First-principles data

Au2SiTe3 in Cmc21 by SCAN+rVV10 → mh* (harmonic average over directions) 0.700 m_e
gamma′-trinickel aluminide in Pm3̄m, no. 221, biaxially strained by +1.2% in the (110) plane by WC (remark: doubtful: the smearing may have much effect on the result) → spin polarization near the Fermi level -35.16 %, largest atomic spin magnetic moment 0.240 Bohr magnetons; vs experiment: unstrained Ni3Al (cubic Cu3Au type (L1_2), Pm-3m): ordered moment = 0.075 μB (for Ni, magnetisation)
B2 NiMn in Pm-3m, +4.5% uniaxial strain along [111], other dimensions held by HISS → DOS near EF (about ±0.2 eV) 0.125 states/eV per atom, spin polarization near the Fermi level 100 %, largest atomic spin magnetic moment 4.177 Bohr magnetons, E_strain 20.11 meV per atom, uniaxial tensile stress (negative in compression) 11.23 GPa
CaMgSeS in Amm2, no. 38, -3.6% axial strain in the [010] direction by HSE06 → lattice parameter a 5.674 angstrom, unit-cell parameter b 4.023 angstrom, c 16.45 angstrom, ρ_calc 3.103 g/cm³, mean distance to the closest neighbouring atom 2.575 angstrom, minimum first-shell coordination distance d_min of Ca 2.730 angstrom
CsPbCl₃ (cesium lead chloride) in Pm3̄m, no. 221, lattice parameters set to CsYbCl₃ values by MGGAC → computed band gap Eg 1.32 eV
Y₂GeO₅ (yttrium oxyorthogermanate) in Cmc2₁, no. 36 by r²SCAN → longest Y–X distance (X = first-shell neighbor) 2.470 angstrom
Pt₂AgB (platinum silver boride) in P3̄m1, no. 164 by HSE12s (remark: doubtful: it relaxed to a cell whose proportions differ from the given one's by over 8%) → volume per atom 14.3 Å³/atom
InAlN2 in P3m1, -0.5% biaxial strain in the (11-20) plane by OFR2 → E_strain 0.695 meV per atom, mean in-plane normal stress in the tension-positive convention -1.597 GPa
La₂PtSi₃ (lanthanum platinum silicide) in C2, no. 5 by HSE06 → DOS near EF (about ±0.4 eV) 0.359 states/eV per atom
rock-salt magnesium selenide in Fm3̄m, no. 225, +1.2% axial strain in the [001] direction by r²SCAN → static k value 17.9
K2NiF4-type Sr₂MnO₄ by HSE06 (remark: not the ground state) → largest atomic spin magnetic moment 2.659 Bohr magnetons; vs experiment: ordered moment = 2.42 μB (K2NiF4 type, for Mn, along c, neutron diffraction)
intermetallic CaPdCu₄ in F4̄3m, no. 216, lattice parameters set to CaPdAg₄ values by LDA → DOS near EF (about ±0.2 eV) 0.337 states/eV per atom
HfW₂AlN₄ (hafnium tungsten aluminum nitride) in P3m1, no. 156 by r²SCAN → volume per atom 12.0 Å³/atom
Li₇AgO₄ (lithium silver oxide) in P4̄3m, no. 215 by r²SCAN → computed band gap Eg 2.98 eV
ScIn₂AlN₄ (scandium indium aluminum nitride) in Amm2, no. 38, pressure: 4 GPa by PBEsol → volume per atom 13.5 Å³/atom
Sn4SSe3 in Pmmm, on the lattice of Pb4SSe3 by PET-MAD-S 1.6 (machine-learned potential) → lowest optical phonon frequency at Γ (imaginary shown as negative) -131.5 cm⁻¹